{"compound": "α-Ti", "space_group": "P6₃/mmc", "system": "-1.5% (0001) biaxial strain", "method": "PW91", "average DOS within approximately ±0.2 eV of the Fermi level [states/eV per atom]": 1.095, "average Fermi velocity [10⁵ m/s]": 2.682, "unscreened plasma energy averaged over polarisation directions [eV]": 3.773, "ωp (basal plane) [eV]": 3.665, "Drude ħω_p (c-axis component) [eV]": 3.980, "(ρλ)_avg over directions [10⁻¹⁶ Ω m²]": 11.95, "lab value": "unstrained Ti (P63/mmc): plasma energy 2.52 eV (Drude fit by eye to infrared optical constants)"}
{"compound": "AgAl", "space_group": "P3m1", "method": "r2SCAN", "average DOS within approximately ±0.2 eV of the Fermi level [states/eV per atom]": 0.245, "average Fermi velocity [10⁵ m/s]": 8.917, "unscreened plasma energy averaged over polarisation directions [eV]": 6.651, "ωp (basal plane) [eV]": 6.824, "Drude ħω_p (c-axis component) [eV]": 6.290, "(ρλ)_avg over directions [10⁻¹⁶ Ω m²]": 12.41}
{"compound": "fcc Al", "system": "3 GPa", "method": "LDA", "average DOS within approximately ±0.2 eV of the Fermi level [states/eV per atom]": 0.384, "average Fermi velocity [10⁵ m/s]": 14.93}
{"compound": "rutile RuO₂", "method": "PBEsol", "average DOS within approximately ±0.2 eV of the Fermi level [states/eV per atom]": 0.559, "unscreened plasma energy averaged over polarisation directions [eV]": 3.643, "ωp (basal plane) [eV]": 3.641, "Drude ħω_p (c-axis component) [eV]": 3.645, "(ρλ)_avg over directions [10⁻¹⁶ Ω m²]": 11.74, "basal-plane ρλ [10⁻¹⁶ Ω m²]": 12.04, "lab value": "plasma energy 5.22 eV (Drude term of Drude-Lorentz fit, bulk), plasma energy 3.16 eV (in the basal plane, reflectivity)"}
{"compound": "B2 AgCd", "method": "PBEsol", "average DOS within approximately ±0.2 eV of the Fermi level [states/eV per atom]": 0.246, "average Fermi velocity [10⁵ m/s]": 15.62, "Hill shear modulus [GPa]": 19.93, "Hill-averaged Young's modulus [GPa]": 55.97, "elastic constant C11 [GPa]": 99.93, "elastic constant C12 [GPa]": 96.07}
{"compound": "Si₃NbN₄", "space_group": "Pm3̄m", "method": "PBEsol", "average DOS within approximately ±0.2 eV of the Fermi level [states/eV per atom]": 0.424, "Hill shear modulus [GPa]": 75.12, "Hill-averaged Young's modulus [GPa]": 200.9, "elastic constant C11 [GPa]": 364.9, "elastic constant C12 [GPa]": 126.7, "elastic constant C44 [GPa]": 54.69}
{"compound": "Heusler HfPd₂Al", "space_group": "Fm3̄m", "method": "PBEsol", "average DOS within approximately ±0.2 eV of the Fermi level [states/eV per atom]": 0.583, "average Fermi velocity [10⁵ m/s]": 4.679}
{"compound": "TaWTi₂", "space_group": "F4̄3m", "method": "PW91", "average DOS within approximately ±0.2 eV of the Fermi level [states/eV per atom]": 1.579, "average Fermi velocity [10⁵ m/s]": 3.781, "spin polarization near the Fermi level [%]": 0.05, "max. atomic spin moment ms [μ_B]": 0.478}
{"compound": "body-centered cubic Mo", "system": "under +3% shear between [110] and [001]", "method": "RPBE", "average DOS within approximately ±0.2 eV of the Fermi level [states/eV per atom]": 0.629, "average Fermi velocity [10⁵ m/s]": 7.783, "unscreened plasma energy averaged over polarisation directions [eV]": 8.454, "(ρλ)_avg over directions [10⁻¹⁶ Ω m²]": 6.119, "strain energy [meV/atom]": 4.940, "σ_shear [GPa]": 3.022, "lab value": "Mo (Im-3m): product of resistivity and mean free path 7.7 10⁻¹⁶ Ω m² (film, 295 K, by Fuchs' model, Fuchs-Sondheimer fit of resistivity against thickness); unstrained Mo (Im-3m): plasma energy 5.78 eV (from infrared Drude fit, optical)"}
{"compound": "fcc Ag", "system": "under +4.5% shear between [110] and [001]", "method": "r2SCAN", "average DOS within approximately ±0.2 eV of the Fermi level [states/eV per atom]": 0.255, "average Fermi velocity [10⁵ m/s]": 14.71, "unscreened plasma energy averaged over polarisation directions [eV]": 9.328, "(ρλ)_avg over directions [10⁻¹⁶ Ω m²]": 8.541, "σ_shear [GPa]": 1.437, "lab value": "unstrained Ag (Fm-3m): plasma energy 9.2 eV (Drude plasma energy)"}
{"compound": "Ti2ScN", "space_group": "P63/mmc", "method": "PBE", "average DOS within approximately ±0.2 eV of the Fermi level [states/eV per atom]": 1.099}
{"compound": "TaMo3", "space_group": "P4/mmm", "method": "PBEsol", "average DOS within approximately ±0.2 eV of the Fermi level [states/eV per atom]": 0.490, "average Fermi velocity [10⁵ m/s]": 6.929, "unscreened plasma energy averaged over polarisation directions [eV]": 7.782, "ωp (basal plane) [eV]": 7.774, "Drude ħω_p (c-axis component) [eV]": 7.797, "(ρλ)_avg over directions [10⁻¹⁶ Ω m²]": 7.215}